Simulation summary

SSeSn<sub>2</sub> (Pmn2<sub>1</sub>); rev-vdW-DF2; volume: 26 Å³/atom
HgAlInTe2Se2 (C2); SevenNet-l3i5 (machine-learned potential); volume: 32 Å³/atom
CsCuO (I4/mmm); r2SCAN; volume: 25 Å³/atom; vs experiment: CsCuO (Ama2): volume 25.60 Å³/atom (diffraction)
GeMn<sub>3</sub>Zr<sub>2</sub> (Ama2); PBE; volume: 15 Å³/atom
Ga<sub>4</sub>SSe<sub>2</sub>Te (P3m1), (0001) biaxial strain, ε = -3%; PET-MAD-S 1.6+D3(BJ) (machine-learned potential); volume: 24 Å³/atom
MnTiO2Br2 (Pmm2); LDA; volume: 18 Å³/atom
AgSb<sub>3</sub>Zr<sub>5</sub> (P6<sub>3</sub>/mcm), -1.6% uniaxial strain parallel to [11-20]; PET-OMat-S (machine-learned potential); volume: 21 Å³/atom
NiRu (P4/mmm); LDA; volume: 12 Å³/atom
WMo3S8 (Imm2), -0.75% biaxial strain in the (010) plane; GFN1-xTB (tight binding) (remark: doubtful: it relaxed to a cell whose proportions differ from the given one's by over 8%); volume: 17 Å³/atom
Br<sub>2</sub>Li<sub>4</sub>Se<sub>2</sub>Sr (P4/mmm); PBE; volume: 26 Å³/atom
rock-salt PbSe (Fm-3m), (001) biaxial strain, ε = +0.8%; PW91; volume: 30 Å³/atom; vs experiment: unstrained PbSe (Fm-3m): volume 28.45 Å³/atom (120 K, diffraction)
SnSi3 (P-4m2), +1.5% biaxial strain in the (001) plane; r2SCAN; volume: 24 Å³/atom
AuIrLi (Imma), -1.2% uniaxial strain parallel to [100]; PET-OMat-S (machine-learned potential); volume: 18 Å³/atom
PdPtSi<sub>2</sub> (Pmn2<sub>1</sub>); PET-OMat-S (machine-learned potential); volume: 15 Å³/atom
LaPd<sub>5</sub> (P6/mmm); RPBE; volume: 19 Å³/atom; vs experiment: volume 17.97 Å³/atom (diffraction)
wurtzite InSb (P63mc), +2% biaxial strain in the (0001) plane; AM05; volume: 36 Å³/atom; vs experiment: unstrained InSb (F-43m): volume 33.98 Å³/atom (diffraction)
ZnSe2 (P63/mmc); PBE+D3(BJ); volume: 20 Å³/atom
vacancy-ordered double perovskite Cl<sub>6</sub>Cs<sub>2</sub>Pt (Fm-3m), +0.5% uniaxial strain parallel to [111]; PBEsol; volume: 30 Å³/atom; vs experiment: unstrained Cl6Cs2Pt (Fm-3m): volume 29.35 Å³/atom (diffraction)
NiO<sub>8</sub>Si<sub>2</sub>Sr<sub>3</sub> (C2/c); PBE+U; volume: 13 Å³/atom
BiPd (Cmc21), +1% biaxial strain in the (001) plane; PET-OMAD-S (machine-learned potential); volume: 21 Å³/atom; vs experiment: unstrained BiPd (Cmc21): volume 20.90 Å³/atom (diffraction)
Cl<sub>2</sub>KPPb<sub>2</sub> (P-6m2), P = 4 GPa; PBEsol; volume: 26 Å³/atom
GeO<sub>6</sub>SnZn<sub>2</sub> (R3); rigid-ion Morse (force field); volume: 10 Å³/atom
Cd<sub>5</sub>HgS<sub>3</sub>Te<sub>3</sub> (P3m1); LDA; volume: 29 Å³/atom
O<sub>2</sub>Zr (Pca2<sub>1</sub>); PBE; volume: 12 Å³/atom; vs experiment: volume 11.28 Å³/atom (diffraction)